DFT results

At the PBEsol level, Fe2Pd in I4/mmm shows an average volume per atom of 13 Å³ per atom. At the PBE level, Ruddlesden-Popper distrontium titanate (+2% (110) biaxial strain, out-of-plane dimension fixed) shows a wavenumber of the lowest-lying optical phonon at the Brillouin zone centre (negative if imaginary) of -60.94 cm^-1, a mean electronic dielectric constant ε∞ of 4.997 and a n∞ (orientational average) of 2.236. When unstrained Sr2TiO4 (I4/mmm) is measured, the electronic permittivity is 4.5 (powder, infrared reflectivity fit). At the PET-OMat-S (machine-learned potential) level, Mn₃Fe₃Si₂ in P6̄m2 (remark: without LO-TO splitting) shows a top zone-centre optical mode of 370 cm^-1. According to PBEsol, zinc tin nitride in Ima2 (remark: doubtful: it includes the strain energy of another functional's geometry) has an E − E(R3m ordering) of -47.54 meV atom⁻¹.